{"formula": "Sc3SiSe2", "sg": "C2/c", "xc": "r²SCAN", "crystallographic density D_x [g cm⁻³]": 4.33, "energy above the convex hull of competing phases [meV/atom]": -4, "cohesive energy per atom [eV atom⁻¹]": 5.18, "density of states at the Fermi level [per eV per atom]": 0.31}
{"formula": "ilmenite CdSnO3", "sg": "R-3", "xc": "HSE06+D3", "atomic volume [A^3/atom]": 12.7}
{"formula": "Pa3Ni4Si4", "sg": "Immm", "xc": "r²SCAN, with independent particles", "imaginary part of the film's refractive index at 193 nm": 2.18, "film n at 193 nm": 2.22, "film thickness required to reach an optical density of 3 at 193 nm [nm]": 48}
{"formula": "Sc3ZrN4", "sg": "Cmmm", "xc": "r²SCAN, from the Fermi surface", "directionally averaged Drude plasma energy [eV]": 5.07}
{"formula": "Ba2TiOF6", "sg": "Cc", "case": "gap: own, wavelength: 589, thickness: 500", "xc": "r²SCAN with independent particles and HSE06's gap, at 589 nm", "refractive index n at 589 nm (below the direct band gap)": 1.65, "refractive-index anisotropy Δn at 589 nm (when below the direct energy gap)": 0.147}
{"formula": "Sr3CaTi4O12", "sg": "Pm", "xc": "HSE", "crystallographic density D_x [g cm⁻³]": 4.87, "energy above the convex hull of competing phases [meV/atom]": 9}
{"formula": "Mg2PtSi", "sg": "P63/mmc", "xc": "r²SCAN", "magnetic moment per atom [μB/atom]": 0.00}
{"formula": "Li2SnSeS2", "sg": "Cmc21", "xc": "Boltzmann equation in r²SCAN+rVV10", "coherence fraction κ_C/(κ_P + κ_C) at 300 K from r2SCAN BTE calculations [%]": 2.00, "κ_L anisotropy (max/min) at 300 K from the r²SCAN phonon BTE": 1.44, "smallest eigenvalue of the κ_L tensor at 300 K (r2SCAN-BTE) [W m-1 K-1]": 4.78, "mean fractional phonon linewidth at T = 300 K from r²SCAN Boltzmann transport calculations [%]": 1.50, "average lattice thermal conductivity at 300 K from the Boltzmann transport equation with r2SCAN [W m-1 K-1]": 5.56}
{"formula": "Ag2Mg2TeO6", "sg": "C2/m", "xc": "r²SCAN+rVV10", "ΔH_f [eV atom⁻¹]": -1.62}
{"formula": "YPd2B2C", "sg": "I4/mmm", "case": "(112) surface", "xc": "r²SCAN", "vacuum work function [eV]": 4.11}
{"formula": "AgIn5Se8", "sg": "P-42m", "xc": "strained cells' stresses (r²SCAN+rVV10)", "longitudinal elastic constant c_l (input to AMSET) [GPa]": 54}
{"formula": "CdI2-type germanium diiodide", "sg": "P-3m1", "xc": "HSE06+D3", "magnetic moment per atom [μB/atom]": 0.00}
{"formula": "double perovskite strontium magnesium tungstate", "sg": "I4/m", "xc": "TASK", "calculated band gap E_g [eV]": 3.95, "expt.": "optical gap 3.6 eV (at room temperature, from the onset of optical absorption)"}
{"formula": "Sc3RuC4", "sg": "Immm", "xc": "r²SCAN", "magnetic moment per atom [μB/atom]": 0.00}
{"formula": "CdGa4As4S", "sg": "R3m", "xc": "AMSET without the carriers' screening of phonons (r²SCAN's bands fitted to HSE06's, with spin-orbit coupling)", "p-type carrier mobility at 600 K computed with AMSET [cm2/V·s]": 76, "peak thermoelectric power factor (PF) for holes calculated with AMSET at 600 K [μW/(cm K²)]": 12.7, "AMSET thermopower at 600 K for 10¹⁹ cm⁻³ hole doping [μV/K]": 297, "peak p-type ZT at 600 K with an assumed lattice thermal conductivity": 0.40, "second-best-axis μ_p at 600 K computed with AMSET [cm2/V·s]": 113, "inverse hole lifetime due to polar phonons in the impurity-free crystal at 600 K [per ps]": 40.9}
{"formula": "Ni2FePdO6", "sg": "R3", "xc": "r²SCAN+U", "remark": "without scattering by electrons or spins; metallic, and in good metals electrons carry most of the heat; the lattice part leaves out scattering by electrons, so may be too high", "a-axis lattice thermal conductivity κ_lat at 300 K (r2SCAN+U, phonon BTE) [W m-1 K-1]": 15.10, "lattice thermal conductivity along the b axis at 300 K (BTE, r2SCAN+U) [W m-1 K-1]": 15.10, "r²SCAN+U Boltzmann transport lattice thermal conductivity κ_lat along [001] at 300 K [W m-1 K-1]": 15.21, "maximum directional κ_L at 300 K from the r2SCAN+U phonon Boltzmann transport equation [W m-1 K-1]": 15.21, "average κ_L at 300 K without isotope scattering (r2SCAN+U, phonon BTE) [W m-1 K-1]": 15.33}
{"formula": "La2RhZn16", "sg": "R3m", "xc": "r²SCAN", "ΔH_f [eV atom⁻¹]": -0.33}
{"formula": "Sn4Sb3", "sg": "R-3m", "xc": "rev-vdW-DF2", "ΔH_f [eV atom⁻¹]": -0.03}
{"formula": "BaIn2Sb4", "sg": "Pnma", "xc": "r²SCAN", "magnetic moment per atom [μB/atom]": 0.00}
{"formula": "PbGe(BO3)2", "sg": "R-3", "xc": "r²SCAN", "K_0 [GPa]": 136}
{"formula": "LuGaO3", "sg": "P63cm", "xc": "AMSET (on r²SCAN's bands)", "electron mobility in the photodiode [cm2/V·s]": 155.5, "μ_h (photodiode) [cm2/V·s]": 6.6}
{"formula": "MnNiAl2", "sg": "P4/mmm", "case": "(103) surface plane", "xc": "r²SCAN", "vacuum work function [eV]": 4.41}
{"formula": "LiBa3N", "sg": "C2/m", "case": "treated as non-magnetic", "xc": "r²SCAN", "crystallographic density D_x [g cm⁻³]": 3.52, "cohesive energy per atom [eV atom⁻¹]": 2.87, "density of states at the Fermi level [per eV per atom]": 0.732}
{"formula": "Nb2CuAl3", "sg": "P4332", "xc": "r²SCAN", "calculated band gap E_g [eV]": 0.00}
{"formula": "RbCaAs", "sg": "P4/nmm", "xc": "r²SCAN+rVV10", "atomic volume [A^3/atom]": 34.4}
{"formula": "AgCd2InSe4", "sg": "Cm", "xc": "HSE", "calculated band gap E_g [eV]": 0.74}
{"formula": "Ta2BC", "sg": "Cmcm", "xc": "the Boltzmann equation for a metal (r²SCAN, scaled by Ziman's formula, with PBEsol's spin-orbit correction)", "r2SCAN Ziman electron-phonon resistivity at 77 K, SOC-corrected where applicable [uOhm cm]": 5.68}
{"formula": "K2NiO2", "sg": "I4/mmm", "xc": "r²SCAN+U", "remark": "without scattering by spins", "a-axis lattice thermal conductivity κ_lat at 300 K (r2SCAN+U, phonon BTE) [W m-1 K-1]": 3.27, "lattice thermal conductivity along the b axis at 300 K (BTE, r2SCAN+U) [W m-1 K-1]": 3.27, "r²SCAN+U Boltzmann transport lattice thermal conductivity κ_lat along [001] at 300 K [W m-1 K-1]": 4.78, "maximum directional κ_L at 300 K from the r2SCAN+U phonon Boltzmann transport equation [W m-1 K-1]": 4.78, "average κ_L at 300 K without isotope scattering (r2SCAN+U, phonon BTE) [W m-1 K-1]": 3.81}
{"formula": "SrCa2Zn4", "sg": "Immm", "xc": "DFT-LDA", "shear modulus of elasticity [GPa]": 14, "tensile modulus [GPa]": 38}
{"formula": "CdGeAsP", "sg": "I212121", "xc": "r²SCAN+rVV10", "crystallographic density D_x [g cm⁻³]": 5.14, "energy above the convex hull of competing phases [meV/atom]": 5, "cohesive energy per atom [eV atom⁻¹]": 3.14}
{"formula": "Sc4Bi3", "sg": "I-43d", "xc": "r²SCAN+rVV10", "maximum local magnetic moment [μ_B]": 0.52, "volume magnetization μ_0M [T]": 0.20, "Fermi-level spin polarization magnitude [%]": 99, "energy by which FM order is favored over the best competing order [meV per magnetic atom]": 39}
{"formula": "HoMn6Sn6", "sg": "P6/mmm", "xc": "r²SCAN, with independent particles", "imaginary part of the film's refractive index at 248 nm": 2.64, "film n at 248 nm": 1.86}